Simulation summary

DFT (PBEsol) run on CdZn3O4 (space group P3m1), -0.75% biaxial strain in the (0001) plane finished: strain normal to the (0001) plane = 0.693 %
PET-OMat-S (machine-learned potential) run on ScSr2VO6 (scandium strontium vanadium oxide) (space group P4/mmm) finished: volume = 12.8 Å³/atom
DFT (PBEsol) run on tetragonal TiSrO3 (space group I4/mcm) finished: density = 5.183 g/cm³, mean distance to the nearest neighbour = 2.084 Å, lattice constant a = 5.487 Å, lattice constant c = 7.809 Å, mean distance from the Ti site to its 6 nearest neighbours = 1.950 Å [experiment: a = 5.511, c = 7.796 Å (diffraction); TiSrO3 (Pm-3m): density = 5.13 g/cm³ (specific gravity)]
PBE+U run on Cs3K3CoO4 (cesium potassium cobalt oxide) (space group P63mc) finished: formation energy = -1.19 eV/atom
revPBE run on Lu2Ru3Si5 (lutetium ruthenium silicide) (space group Ibam) finished: formation energy = -0.78 eV/atom
PBE+D4 run on ordered In0.5Ga0.5Se (space group P-6m2) finished: shear modulus (Hill average) = 15.88 GPa, Young's modulus (Hill average) = 39.57 GPa, elastic constant C11 = 78.52 GPa, elastic constant C12 = 23.71 GPa, elastic constant C13 = 16.34 GPa
PET-OMat-S (machine-learned potential) run on potarite (PdHg) (space group P4/mmm) finished: volume = 18.1 Å³/atom [experiment: volume = 16.95 Å³/atom (diffraction)]
DFT (PBEsol) run on Ga2Al4As3Sb3 (space group Cm), +0.75% biaxial strain in the (100) plane finished: electron effective mass = 0.06 m_e
MACE-MPA-0 (machine-learned potential) run on Pb4SSe2Te (space group Cm) finished: shear modulus (Hill average) = 20.35 GPa, Young's modulus (Hill average) = 52.14 GPa, Poisson's ratio (Hill average) = 0.281, longitudinal speed of sound in a polycrystal = 2.940 km/s, transverse speed of sound in a polycrystal = 1.623 km/s, elastic Debye temperature = 171.8 K
hybrid DFT (HSE06) run on ordered Mg0.75Cd0.25O (space group Pm-3m) finished: theoretical band gap = 2.69 eV
WC run on CuCdInO3 (space group P3m1), at 20 GPa finished: density of states within about 0.2 eV of the Fermi level = 0.288 states/eV per atom
DFT (PBE) run on Cu3Al (space group Pmmn), +0.5% biaxial strain in the (010) plane finished: lattice constant a = 4.262 Å, lattice constant b = 5.183 Å, lattice constant c = 4.566 Å, density = 7.166 g/cm³, mean distance to the nearest neighbour = 2.588 Å, shortest distance from Al to its first shell of neighbours = 2.591 Å